{"formula": "Co₃PtS₂Sn", "sg": "R3̄m, rhombohedral", "xc": "MACE-MPA-0 (machine-learned potential)", "cell volume per atom [Å³ per atom]": 15.0}
{"formula": "CoGa₅Tb", "sg": "P4/mmm, tetragonal", "case": "under biaxial strain of +2.4% in the (100) plane", "xc": "DFT-PBE", "cell volume per atom [Å³ per atom]": 18.1}
{"formula": "Al₄Ga₈Gd₂Pd", "sg": "P4/nbm, tetragonal", "xc": "PBE+U", "cell volume per atom [Å³ per atom]": 19.2}
{"formula": "CoNi3Si4", "sg": "R3", "case": "+1% uniaxial strain along [0001]", "xc": "DFT (LDA)", "cell volume per atom [Å³ per atom]": 10.7}
{"formula": "MoRu", "sg": "P-6m2", "xc": "r2SCAN+SOC", "cell volume per atom [Å³ per atom]": 14.5}
{"formula": "SrHfO₃ (strontium hafnate)", "sg": "Cmcm, orthorhombic", "case": "-1% strain applied along the [100] axis", "xc": "MACE-MPA-0 (machine-learned potential)", "cell volume per atom [Å³ per atom]": 13.8}
{"formula": "MgS", "sg": "F-43m", "xc": "PET-OMat-S (machine-learned potential)", "cell volume per atom [Å³ per atom]": 23.1, "lab value": "MgS (Fm-3m): volume 17.61 Å³/atom (diffraction)"}
{"formula": "rutile titanium dioxide", "xc": "rigid-ion Morse (force field)", "cell volume per atom [Å³ per atom]": 10.5, "lab value": "volume 10.39 Å³/atom (300 K, diffraction)"}
{"formula": "V₃S₄ (trivanadium tetrasulfide)", "sg": "C2/m, monoclinic", "case": "magnetic moments reversed on every other (010) plane", "xc": "DFT-PBE", "cell volume per atom [Å³ per atom]": 15.6, "lab value": "V3S4 (C2/m): volume 15.62 Å³/atom (diffraction)"}
{"formula": "MgZnO2", "sg": "P3m1", "xc": "DFT-r2SCAN", "cell volume per atom [Å³ per atom]": 11.8}
{"formula": "Sn2Ge3Si3", "sg": "Cm", "case": "+2% uniaxial strain along [100]", "xc": "DFT-PBEsol", "cell volume per atom [Å³ per atom]": 24.5}
{"formula": "AuITe₂", "sg": "Pmma, orthorhombic", "case": "under biaxial strain of -2% in the (001) plane", "xc": "DFT-PBE", "cell volume per atom [Å³ per atom]": 31.9, "lab value": "unstrained AuITe2 (Pmma): volume 30.24 Å³/atom (diffraction)"}
{"formula": "B20 GeRu", "xc": "LAK", "cell volume per atom [Å³ per atom]": 14.9}
{"formula": "ZrS₂ (zirconium disulfide)", "sg": "P2₁/c, monoclinic", "xc": "PET-OMAD-S (machine-learned potential)", "cell volume per atom [Å³ per atom]": 19.8}
{"formula": "ordered Al₀.₂₅Ga₀.₇₅As", "sg": "Cm, monoclinic", "xc": "DFT (LDA)", "cell volume per atom [Å³ per atom]": 22.2}
{"formula": "Mo₃SSe₅", "sg": "P3m1, trigonal", "xc": "optB88-vdW", "cell volume per atom [Å³ per atom]": 20.8}
{"formula": "AsCs₂SeY", "sg": "P6̄m2, hexagonal", "case": "+0.8% strain applied along the [112̄0] axis", "xc": "DFT-PBEsol", "cell volume per atom [Å³ per atom]": 42.6}
{"formula": "tiemannite (mercury selenide)", "xc": "DFT-PBEsol", "cell volume per atom [Å³ per atom]": 29.0, "lab value": "volume 27.98 Å³/atom (diffraction)"}
{"formula": "Cd2HgS2Se", "sg": "P3m1", "case": "at 0.5 GPa", "xc": "DFT-PBE", "cell volume per atom [Å³ per atom]": 27.4}
{"formula": "Nb₄P₈Pd₃", "sg": "P4̄m2, tetragonal", "xc": "DFT-PBE", "cell volume per atom [Å³ per atom]": 15.4}
{"formula": "CrN₃SiZr", "sg": "P3m1, trigonal", "xc": "DFT-PBE", "cell volume per atom [Å³ per atom]": 9.6}
{"formula": "IrSiTi", "sg": "Pnma, orthorhombic", "xc": "DFT-PBEsol", "cell volume per atom [Å³ per atom]": 14.3}
{"formula": "BeSO₄ (beryllium sulfate)", "sg": "I4̄, tetragonal", "xc": "DFT-PBEsol", "cell volume per atom [Å³ per atom]": 11.9, "lab value": "volume 11.59 Å³/atom (diffraction)"}
{"formula": "BC8 germanium", "case": "at 4 GPa", "xc": "DFT-PBE", "cell volume per atom [Å³ per atom]": 20.9, "lab value": "Ge (Fd-3m) at ambient pressure: volume 22.63 Å³/atom (diffraction)"}